Formula  Symmetry  Case  Method  Remark  Result  experiment
ScInN₂  Pmc2₁  -  DFT-PBEsol  -  mean electron effective mass 0.35 m_e  -
MgHCl  P6₃/mmc  biaxial ε_∥ = +2.25%, (112̄0) plane  DFT (LDA)  -  calculated smallest direct gap 2.489 eV  -
orthorhombic lead chloride  -  -  evGW@r2SCAN  -  calculated band gap 5.8 eV  band gap 4.86 eV (probably a direct gap, at an unstated temperature, from optical spectra, on microcrystals embedded in NaCl)
PtHfGe  P6̄2m  -  vdW-DF2  -  density of states within about 0.2 eV of the Fermi level 0.334 states/eV per atom; energy relative to the Pnma structure 24.78 meV/atom  -
MnCoB2  Pmc21  at 6 GPa  hybrid DFT (HSE06)  doubtful: the cell isn't fully relaxed  density of states within about 0.2 eV of the Fermi level 0.231 states/eV per atom; spin polarisation near the Fermi level -19.30 %; largest spin moment on one atom 3.324 μB  -
FeBe₅  F4̄3m  ε_[001] = +3%, uniaxial  WC  -  density of states within about 0.2 eV of the Fermi level 0.542 states/eV per atom; spin polarisation near the Fermi level -58.75 %; largest spin moment on one atom 1.347 μB  -
Cr4ZrSe8  P-3m1  -  PBEsol+DMFT  -  largest lasting moment of a d shell in the paramagnet 3.037 μB; largest instantaneous moment of a d shell 3.301 μB  -
Mg₃Pb₃SSe₅  P3m1  +3% [0001]/[11̄00] shear strain  rSCAN  -  calculated band gap 0.8 eV  -